[r2SCAN meta-GGA] CaPt6Ga12 (space group R-3m): CIE L* = 81, a* = 1, CIELAB yellow-blue coordinate b* = 0.00, C* value in CIELAB color space = 1
[HSE06 hybrid DFT] rhombohedral Al2Cr3CuSe8 (space group R3m, no. 160): calculated band gap = 1.52 eV
[r2SCAN meta-GGA] Sc2HfZr (space group R3m): ε″ (interband, 0.5 eV) = 80, ε″ (interband, 0.75 eV) = 51, ε″ (interband, 1 eV) = 34, ε″ (interband, 1.25 eV) = 33, ε″ (interband, 1.5 eV) = 26, ε″ (interband, 2 eV) = 17
[r2SCAN meta-GGA] MgTaN2 (space group P4/mmm): Ta 5d orbital occupancy per atom = 3.1, band center ε_5d − E_F of occupied Ta states = -5.08 eV, N 2p orbital occupancy per atom = 4.5, band center ε_2p − E_F of occupied N states = -5.16 eV
[r2SCAN meta-GGA] tetragonal Ge3NiTi4 (space group I4/mcm, no. 140): magnetization = 0.32 T, P(E_F) = 1 %
[r²SCAN + spin-orbit coupling] orthorhombic Mn5RuTi6 (space group Immm, no. 71): m_orb(Ru) for M ∥ a = 0.012 μB, Ru orbital moment for magnetization along the b axis = 0.012 μB
[r2SCAN meta-GGA] tetragonal BaCaNb4O12 (space group P4/mmm, no. 123): hole effective mass in the ab plane = 2.1 m0, hole effective mass along [001] = 2.3 m0
[r²SCAN+U] MnVP2O7 (space group C2): valence-band hole effective mass at an angle of 12° to the reciprocal axis c* = 13 m0, effective mass of holes in the b direction = 19 m0, m_h at 12° to [100] = 31 m0
[r2SCAN meta-GGA] tetragonal AgAsSb2 (space group P4mm, no. 99): real relative permittivity (n² − k²) at 633 nm = -21, imaginary part of the dielectric function at 633 nm = 21
[r²SCAN+rVV10] triclinic C8H14CaN4O8S2 (space group P-1, no. 2): heat of formation = -0.77 eV/atom
[r²SCAN+U shifted to the HSE06 gap] monoclinic Ca2O6VZr (space group P21/c, no. 14): calculated onset energy in excess of the band gap E_g = 0.26 eV, direct-transition absorption onset at α = 10 × 10⁴ cm⁻¹ = 2.88 eV, α_dir(589 nm) = 0.00 per μm, theoretical maximum power conversion efficiency of a 0.5 μm thick solar cell from direct absorption = 6.6 %
[r²SCAN+rVV10] hexagonal As2Ca6Pt (space group P-62m, no. 189): N(E_F) = 0.43 per eV per atom
[r2SCAN meta-GGA] cubic BiMgZn4 (space group F-43m, no. 216): ε″ (interband, 0.5 eV) = 122, ε″ (interband, 0.75 eV) = 154, ε″ (interband, 1 eV) = 95, ε″ (interband, 1.25 eV) = 84, ε″ (interband, 1.5 eV) = 48, ε″ (interband, 2 eV) = 25
[r2SCAN meta-GGA] orthorhombic InNi2Sn (space group Pmmn, no. 59): ε″ (interband, 3 eV) = 14, ε″ (interband, 5 eV) = 6.1
[HSE06 hybrid DFT] monoclinic Ba2In2O5 (space group C2/c, no. 15): calculated minimum direct band gap = 2.07 eV, calculated SOC-corrected band gap = 2.07 eV [experiment: Ba2In2O5 (Ima2): optical gap = 2.94 eV (at an unstated temperature, by diffuse reflectance spectroscopy, on a polycrystal)]
[r2SCAN meta-GGA] cubic AlCoMnRh (space group F-43m, no. 216): magnetic moment = 0.00 μB per atom